Computed values

Formula  Symmetry  Case  Functional  Energy of formation [eV/atom]  experimental value
Mg5CdO6  C2/m  -  r2SCAN  -2.63  -
Gd3ScO6  Ia-3  -  r2SCAN  -3.73  -
CaPdGa6  P4/mmm, tetragonal  -  r2SCAN  -0.45  -
ScMo2O6  P42/mnm, tetragonal  spin-paired calculation  r2SCAN  -2.51  -
Zr6Co16Si7  Fm-3m  -  r2SCAN  -0.60  -
Ho3ScO6  R-3, rhombohedral  -  r²SCAN+rVV10  -3.97  -
Fe3Ga2Si4  Cmcm, orthorhombic  -  r2SCAN  -0.14  -
ScAu3  Pm-3m, cubic  -  r2SCAN  -0.50  -
dithallium tritelluride  C2/c, monoclinic  -  r2SCAN  -0.23  formation enthalpy -90.2 kJ/mol (at 298 K, by electromotive force measurements)
V3Ru4Si  R-3m, rhombohedral  -  r2SCAN  -0.49  -
iron diboride  Pnma, orthorhombic  -  r2SCAN  -0.14  -
HfTa3N6  P21/m, monoclinic  -  r2SCAN  -1.38  -
iron(II) oxide  P-1, triclinic  -  r2SCAN  -1.26  FeO (Fm-3m): formation enthalpy -63.7 kcal/mol (nominal FeO)
antifluorite potassium sulfide  -  -  r²SCAN+rVV10  -1.27  formation enthalpy -376.6 kJ/mol (cubic, 298 K)
YRu2Si2  I4/mmm, tetragonal  spin-paired calculation  r2SCAN  -0.97  -
Ba2WO5  P1, triclinic  -  HSE06  -2.65  -